Simulation summary

With HSEsol, we obtain for orthorhombic Ba3Gd2P4S16 (space group #60) (remark: in its own antiferromagnetic order) a net spin moment of 0.00 Bohr magnetons per atom.
When Dy4GaSbS9 (Aea2) is measured, a = 13.476, b = 13.81, c = 14.011 Å (293 K, diffraction, on the paper's own axes). Calculations on orthorhombic Dy4GaSbS9 (space group #41) with revPBE+D3 yield a unit cell dimension a of 13.342 Å, a b of 13.616 Å and a c-axis lattice parameter of 13.742 Å.
With vdW-DF2, we obtain for orthorhombic Fe4O5 (space group #63) a m_spin(Fe) of 3.42 μB and a m_spin(O) of 0.15 μB.
As measured, Bi2O2Se (I4/mmm) has a volume of 18.49 Å³/atom (diffraction). With PBE+D3, we obtain for tetragonal Bi2O2Se (space group #139) a mean atomic volume of 18.4 Å³ per atom.
Calculations on CuAl2-type FeGe2 with PET-OMat (a learned potential that was trained on PBE), at its own relaxed structure and not DFT's yield a mean atomic volume of 14.6 Å³ per atom.
In the lab, Zr5Si3 (P63/mcm) shows a formation enthalpy of -613 kJ/mol. With RPA, we obtain for Mn5Si3-type Zr5Si3 (on the r2SCAN structure) (remark: from hcp Zr) an E_f of -0.83 eV/atom.
Calculations on normal spinel MgAl2O4 with r2SCAN0 yield a calculated minimum vertical gap between the valence and conduction bands of 8.65 eV.
In experiments on LuPt3 (Pm-3m), a = 4.027 Å (X-ray powder diffraction). With r²SCAN, we obtain for L12 LuPt3 (space group #221) a unit cell dimension a of 4.052 Å.
In experiments on Cs2Ba3(P2O7)2 (P212121), the volume is 17.60 Å³/atom (296 K, diffraction). With vdW-DF-cx, we obtain for orthorhombic Cs2Ba3(P2O7)2 (space group #19) a mean atomic volume of 17.5 Å³ per atom.
Measurements on LaFe4Sb12 (Im-3) find a shear modulus of 57 GPa (skutterudite, 298 K, 99% dense), a Young's modulus of 141 GPa (ultrasound and nanoindentation) and a Poisson's ratio of 0.23 (skutterudite, 298 K, 99% dense). Calculations on filled skutterudite LaFe4Sb12 with BLYP yield an effective isotropic shear modulus μ of 48.1 GPa, an effective isotropic Young modulus Y of 117 GPa, a Poisson coefficient ν in the isotropic approximation of 0.215, a second-order elastic constant C11 of 150 GPa, a second-order elastic constant C12 of 27.6 GPa and a second-order elastic constant C13 of 27.6 GPa.
With PBEsol, we obtain for tetragonal EuVO4 (space group #141) an E_f of -2.80 eV/atom.
With r2SCAN+rVV10, we obtain for h-HoMnO3 (remark: 4f moments left out) a net spin moment of 0.27 Bohr magnetons per atom.
Measurements on FeTiO3 (R-3) find a = 5.09, c = 14.06 Å (E2_2). Calculations on ilmenite FeTiO3 (space group R-3) with r2SCANh yield a unit cell dimension a of 5.065 Å and a c-axis lattice parameter of 14.055 Å.
Calculations on A15 V3Ga with optB86b-vdW yield an E_f of -0.18 eV/atom.
Experimentally, BaSe (Fm-3m) has a formation enthalpy of -89 kcal/mol, or -1.93 eV/atom (298.15 K). With RPBE, we obtain for rocksalt BaSe (space group #225) an E_f of -2.03 eV/atom.
When PbBiO2Cl (Cmcm) is measured, a = 5.627, b = 12.425, c = 5.575 Å (diffraction, on the paper's own axes). With PBE, we obtain for perite PbBiO2Cl a unit cell dimension a of 5.718 Å, a b of 12.726 Å and a c-axis lattice parameter of 5.658 Å.
Measurements on HgCr2Se4 (Fd-3m) find an ordered moment of 3 μB (for Cr, 2 K, saturation magnetization per Cr ion). Calculations on cubic HgCr2Se4 (space group #227) with r2SCAN+D4 yield a m_spin(Cr) of 2.93 μB.
Measurements on NbSi2 (P6222) find a volume of 14.60 Å³/atom (diffraction). With PET-OMATPES (a learned potential that was trained on r2SCAN), at its own relaxed structure and not DFT's, we obtain for hexagonal NbSi2 a mean atomic volume of 14.6 Å³ per atom.
When AlCl3 (C2/m) is measured, a = 5.914, b = 10.234, c = 6.148 Å (diffraction structure refinement, on the paper's own axes). With rev-vdW-DF2, we obtain for monoclinic AlCl3 (space group #12) a unit cell dimension a of 5.946 Å, a b of 10.291 Å, a c-axis lattice parameter of 6.129 Å and an angle between the a and c axes of 108.42 degrees.
In the lab, TiCl2 (P-3m1) shows a = 3.561, c = 5.875 Å. Calculations on CdI2-type TiCl2 (space group #164) with r2SCAN+rVV10 yield a unit cell dimension a of 3.571 Å and a c-axis lattice parameter of 5.891 Å.
Experimentally, BiTeI (P3m1) has a formation enthalpy of -82.58 kJ/mol (298 K, EMF data of Aliev and Babanly 2008). With r²SCAN, we obtain for BiTeI (space group P3m1) an E_f of -0.42 eV/atom.
Measurements on Rb4Ge(P2S6)2 (C2/c) find a volume of 27.35 Å³/atom (293 K, diffraction). Calculations on Rb4Ge(P2S6)2 (space group C2/c) with r2SCAN+D3 yield a mean atomic volume of 26.9 Å³ per atom.
Measurements on LiInTe2 (I-42d) find a = 6.398, c = 12.46 Å (chalcopyrite). Calculations on chalcopyrite LiInTe2 (space group I-42d) with revPBE+D3 yield a unit cell dimension a of 6.317 Å and a c-axis lattice parameter of 12.567 Å.
With r2SCAN+D3, Reuss's bound, as under hydrostatic pressure, we obtain for trippkeite CuAs2O4 a bulk elastic modulus of 38 GPa.
In experiments on CrCl2 (Pnnm), a = 5.957, b = 6.621, c = 3.48 Å (diffraction, on the paper's own axes). With r²SCAN, we obtain for orthorhombic CrCl2 (space group #58) a unit cell dimension a of 6.038 Å, a b of 6.685 Å and a c-axis lattice parameter of 3.447 Å.
Measurements on SnS2 (P-3m1) find a band gap of 2.28 eV (single crystal, XPS and inverse photoemission). Calculations on 2H-SnS2 (space group P-3m1) (on the r2SCAN+rVV10 structure) with B3LYP (remark: it relaxed far from the starting structure) yield a calculated bandgap of 2.66 eV.
As measured, SmBiW2O9 (Pnma) has a = 32.38, b = 5.664, c = 3.996 Å (293 K, diffraction, on the paper's own axes). Calculations on orthorhombic SmBiW2O9 (space group #62) with revPBE yield a unit cell dimension a of 33.095 Å, a b of 5.768 Å and a c-axis lattice parameter of 4.099 Å.
Experimentally, LiClO4 (Pnma) has a volume of 11.91 Å³/atom (173 K, diffraction). Calculations on orthorhombic LiClO4 (space group #62) with r2SCAN+rVV10 yield a mean atomic volume of 11.4 Å³ per atom.
Calculations on orthorhombic Cs2AgVS4 (space group #70) with revPBE yield an E_f of -0.99 eV/atom.
With optB86b-vdW, we obtain for layered LiVO2 (remark: in its own antiferromagnetic order) a net spin moment of 0.00 Bohr magnetons per atom.
Measurements on Ba3GeS5 (Pnma) find a = 12.053, b = 9.55, c = 8.598 Å (296 K, diffraction, on the paper's own axes). With BLYP, we obtain for orthorhombic Ba3GeS5 (space group #62) a unit cell dimension a of 12.511 Å, a b of 9.712 Å and a c-axis lattice parameter of 9.012 Å.
With r2SCAN0, we obtain for Nb2AlC MAX phase (space group P63/mmc) an E_f of -0.70 eV/atom.